DFT-PBE gives fcc nickel a volume of 10.9 Å³ per atom. In experiments on Ni (Fm-3m), the volume is 10.94 Å³/atom (diffraction).
HSE06@PBE predicts that trigonal Zn2SSe (space group P3m1) has a computed band gap of 2.41 eV.
DFT-r2SCAN predicts that a nanosheet of Zr4SSe7 (strained +1.5% along both in-plane axes) has an electron affinity of 5.09 eV.
DFT-PBE predicts that monoclinic Mg2GaAl3O8 (magnesium gallium aluminum oxide) (space group C2/m) (ε_biax = -2.4% in the (100) plane) has a volume of 9.5 Å³ per atom.
DFT-r2SCAN gives AuNiPdSn (space group P3m1) (+2.4% biaxial strain in the (11-20) plane, other dimensions held) a density of states within about 0.2 eV of the Fermi level of 0.482 states/eV per atom and a mean Fermi velocity of 5.034 10⁵ m/s.
DFT-PBEsol gives trigonal Co-Pd-Ni compound CoPdNi (space group P3m1) (ε_biax = +3% in the (11-20) plane) a net moment of 0.92 μB per atom.
r2SCAN+D3(BJ) predicts that trigonal Rb4GaVF12 (rubidium gallium vanadium fluoride) (space group P-3m1) (remark: doubtful) has a mean electronic relative permittivity of 2.328.
LDA (VWN) gives cubic tetranickel nitride (space group Pm-3m) (ε_biax = -0.5% in the (110) plane) a net moment of 0.23 μB per atom.
HSE06@PBE predicts that trigonal Cd4Pb2SeS5 (space group P3m1) (in the unit cell of Cd4Hg2SeS5) has a computed smallest direct gap of 1.917 eV.
DFT-PBEsol predicts that tetragonal CdZn4S5 (cadmium zinc sulfide) (space group I-4m2) (remark: doubtful: it includes the strain energy of another functional's geometry) has an energy of formation of -0.80 eV per atom.
GFN1-xTB (tight binding) gives SnSiGe2 (space group P3m1) (-1.5% uniaxial strain along [1-100]) an energy relative to the unstrained cell of 1.269 meV/atom and a uniaxial stress, positive in tension of -1.069 GPa.
DFT-PBEsol gives rock salt magnesium telluride an energy relative to the wurtzite structure of -2.46 meV/atom.